Simulation summary

monoclinic Li$_2$CaAsP (Cm, No. 8) was studied in rev-vdW-DF2, where its calculated electronic band gap equals 0.00 eV. tetragonal MgAu$_4$In$_2$ (I4/mmm, No. 139) was studied in r2SCAN, where its calculated electronic band gap equals 0.00 eV. Within GW (G₀W₀@r2SCAN), rhombohedral CdZn$_3$Se$_3$Te (R3m, No. 160) is found to have a calculated electronic band gap of 1.80 eV. In experiments on Li3VO4 (Pmn21), the optical gap is 3.87 eV (single crystal, UV-visible transmission edge). Li3VO4 (P2/c) was studied in HSE06, where its calculated electronic band gap equals 3.75 eV.